Calculations on Sc3AlN4 (C2/m) with PBE yield a computed smallest direct gap of 1.348 eV.

With GW (G0W0@PBE), we obtain for half-Heusler TiPtGe (+0.8% uniaxial deformation along [001]) a computed smallest direct gap of 2.105 eV.

With HSE06@PBE, we obtain for YGa2AlN4 (No. 6) (-0.8% isotropic strain within the (001) plane) a computed smallest direct gap of 3.441 eV.

With PBE0@PBE, we obtain for InAl3As4 (No. 38) a computed smallest direct gap of 2.648 eV.

With GW (G0W0@LDA), we obtain for TiSiO4 (Cmmm) a computed smallest direct gap of 2.785 eV.

Calculations on CdZnS2 (No. 187) (same cell size and shape as HgZnS2) with PBEsol yield a computed smallest direct gap of 0.894 eV.

Calculations on TaBiV2O10 (No. 6) (same cell size and shape as TaNbV2O10) with HSE06 yield a computed smallest direct gap of 2.190 eV.

Calculations on cubic BaZrO3 (Pm-3m) (+0.8% biaxial strain in the (110) plane) with PW91 yield a computed smallest direct gap of 3.314 eV. Experiment gives unstrained BaZrO3 (cubic perovskite, Pm-3m) a smallest direct gap of 4.89 eV (UV-visible transmittance).